Computed values

Crystal & Space group & Case & Method & Remark & Result & experimental value \\
\hline
wurtzite AlN & P63mc & Zn on Al's site & r2SCAN, against HSE06's band edges & - & acceptor ionisation energy (E$_{A}$ − E$_{V}$) 1.31 eV; depth of the deepest CTL from the closest band edge 1.31 eV & - \\
Fe1 Mg26 O27 (110) & Fm-3m & - & r2SCAN meta-GGA & - & surface energy per unit area 1.1 J m⁻² & - \\
Ag1 Ba2 Br1 O2 & R-3m & - & r2SCAN+rVV10 & - & net spin moment 0.0 μB per atom & - \\
Br1 Ge1 La1 & P-3m1 & - & r2SCAN+rVV10 & - & ΔH$_{f}$ -1.5 eV per atom & - \\
Fe1 Si31 & I-43m & - & r2SCAN meta-GGA & - & bulk modulus K 97 GPa & - \\
In2 Li1 Rh1 (110) & Fm-3m & - & r2SCAN+rVV10 & - & workfunction 4.2 eV & - \\
Ca15 Cr1 S16 & I4/mmm & - & r2SCAN meta-GGA & the magnetic order is undecided & net spin moment 0.1 μB per atom & - \\
B1 Sn1 Ti3 & Pm-3m & - & r2SCAN+rVV10 & - & mean atomic volume 16 Å³/atom & - \\
RuB$_{2}$ (ruthenium diboride) & Pmmn & - & r2SCAN+rVV10 & - & ΔH$_{f}$ -0.3 eV per atom & - \\
Au2 Sc2 Sn1 (111) & P4/mbm & - & r2SCAN meta-GGA & - & workfunction 3.8 eV & - \\
diamond cubic Si & Fd-3m & (100) surface & r2SCAN meta-GGA & - & surface energy per unit area 1.5 J m⁻² & surface energy 1.36 J/m² (diamond, single crystal, (100) face) \\
LiIrIn2 & Fm-3m & - & r2SCAN meta-GGA & - & mean atomic volume 17 Å³/atom & volume 16.88 Å³/atom (diffraction) \\